Calculated properties

monoclinic hafnium titanium sulfide (Hf2TiS6) in C2/m, #12, two-dimensional crystal, thickness of 2 layers | optB86b-vdW | electron affinity: 5.77 eV
monoclinic Al4As2PSb in Pm, #6 | GGA-PBE (remark: doubtful) | static dielectric constant: 12.1
tetragonal sodium hydride (NaH) in I4/mmm, #139, neutral H interstitial, 32-atom supercell at +0.5% (001) epitaxial strain | HSE06@PBE | calculated widest gap near the Fermi level: 2.414 eV | calculated gap between filled and empty levels: 1.309 eV | net spin moment of the cell: 1 μB | largest spin moment on one atom: 0.065 μB
CdInGaSe4 in I-4 | LDA | formation energy: -0.56 eV/atom
trigonal intermetallic CoNiCu in P3m1, #156, neutral vacancy on the Co sublattice, 27 atoms/cell | GGA-PBE | density of states within about 0.4 eV of the Fermi level: 1.065 states/eV per atom | spin polarisation near the Fermi level: -65.10 % | net spin moment of the cell: 19.05 μB | largest spin moment on one atom: 1.803 μB
cubic NiSiAs in F-43m, #216 | revPBE (remark: doubtful: it includes the strain energy of another functional's geometry) | formation energy: -0.01 eV/atom
rhombohedral indium aluminum gallium oxide (InAlGa2O6) in R3, #146, Zn at the In position, 1/4 substitution | vdW-DF-cx | calculated widest gap near the Fermi level: 2.538 eV | calculated gap between filled and empty levels: 0.000 eV
hexagonal ordered Mg0.75Cd0.25 in P63/mmc, #194, (10-11) face, slab thickness = 11.0 Å | LDA (remark: doubtful) | density of states within about 0.2 eV of the Fermi level: 0.500 states/eV per atom
monoclinic HfO2 in P21/c, (010) surface, 10.4 Å film | AM05 | electron affinity: 1.17 eV; vs observed: HfO2 (phase not stated): electron affinity = 2.5 eV
beta-Y2Si2O7 in C2/m, (110) surface, 10.8 Å film | r²SCAN | electron affinity: 1.66 eV
rhombohedral titanium carbide (Ti8C5) in R-3m, #166 | GGA-PBE | density of states within about 0.4 eV of the Fermi level: 0.512 states/eV per atom
L21 VMn2Al | GGA-PBE (remark: doubtful) | volume: 12.3 Å³/atom
trigonal Ti4S4TeSe3 in P3m1, #156, two-dimensional crystal, 1 ML | RPBE (remark: doubtful: it includes the strain energy of another functional's geometry) | formation energy: -1.15 eV/atom
hexagonal indium(III) nitride, Cd at the In position, 25% Cd doping | GGA-PBEsol | lattice constant a: 3.532 Å | lattice constant c: 5.789 Å | mean distance from the doped site to its 4 nearest neighbours: 2.203 Å | change in volume per atom: 0.894 %
tetragonal tungsten phosphide (WP) in I41md, #109, (110) face, slab thickness = 5.7 Å | GGA-PBEsol | surface energy: 2.19 J/m2
FeCl3 in P312 | GGA-PBEsol (remark: doubtful: it includes the strain energy of another functional's geometry) | formation energy: -0.83 eV/atom; vs observed: FeCl3 (trigonal, R-3): formation enthalpy = -397 kJ/mol
Ge2SiC in Pmn21, (100) surface, 9.3 Å film | LDA (remark: doubtful: it includes the strain energy of another functional's geometry) | surface energy: 1.54 J/m2
MoSi2C3 in P3m1, neutral Cu interstitial, 24-atom cell, from the pure elements | GGA-PBE | formation energy: 2.89 eV
trigonal intermetallic Cu3Bi2 in P-3m1, #164, two-dimensional crystal, 1 ML | PBEsol+D3 | work function: 4.46 eV
cubic dicopper oxide (Cu2O) in Pn-3m, #224, (111) face, slab thickness = 12.4 Å | GGA-PBE | ionization energy: 4.75 eV; vs observed: ionisation energy = 5.62 eV (cuprite, simple cubic, (111) face, 300 K, photoemission with 6 eV laser light)
La3Al11 in Immm, Zn substituting for Al (10-fold site), 9.09% Zn | GGA-PBEsol | density of states within about 0.4 eV of the Fermi level: 0.324 states/eV per atom
rhombohedral ordered SnS1.25Se0.75 in R3m, #160, neutral Se-on-S antisite defect (site 2 of 3), 24 atoms/cell | LDA | calculated widest gap near the Fermi level: 0.222 eV | calculated gap between filled and empty levels: 0.222 eV; vs observed: undoped SnS1.25Se0.75 (alloy, P-3m1): optical gap = 1.71 eV (300 K, piezoreflectance)
tetragonal tin lead sulfide (SnPbS2) in P4/mmm, #123 | r²SCAN (remark: doubtful: it includes the strain energy of another functional's geometry) | formation energy: -0.55 eV/atom
monoclinic indium gallium aluminum nitride (InGaAl2N4) in Pm, #6 | GGA-PBEsol | volume: 11.8 Å³/atom
orthorhombic intermetallic PdAg3 in Pnnm, #58, (100) face, slab thickness = 5.0 Å | PET-MAD-S 1.6 (machine-learned potential) | surface energy: 1.05 J/m2
rutile-type iridium dioxide, (001) face, slab thickness = 4.7 Å | GGA-PBEsol | surface energy: 2.93 J/m2
Na2ZnHfO4 in C2/m, La substituting for Hf, 25% La | GGA-PBEsol | lattice constant a: 11.00 Å | lattice constant b: 3.203 Å | lattice constant c: 5.507 Å | mean distance from the doped site to its 6 nearest neighbours: 2.347 Å | change in volume per atom: 4.096 %
orthorhombic intermetallic TiMoCo in Ima2, #46 | GGA-PBEsol | lowest optical phonon at the zone centre (negative if imaginary): 135.8 cm⁻¹
rhombohedral intermetallic CoPt in R-3m, #166, (11-20) face, slab thickness = 9.3 Å | GGA-PBEsol (remark: doubtful: it includes the strain energy of another functional's geometry) | surface energy: 2.62 J/m2
K2Pb3P in R-3m | LDA | calculated band gap: 0.00 eV
delta′-dititanium nitride | r²SCAN | density of states within about 0.4 eV of the Fermi level: 0.452 states/eV per atom
rhombohedral scandium zinc indium oxide (ScZnInO4) in R3m, #160, (11-20) face, slab thickness = 5.2 Å | GGA-PBE | mean distance to the nearest neighbour: 1.984 Å | distance between the film's outermost nuclei: 3.569 Å | shortest distance between two atoms: 1.895 Å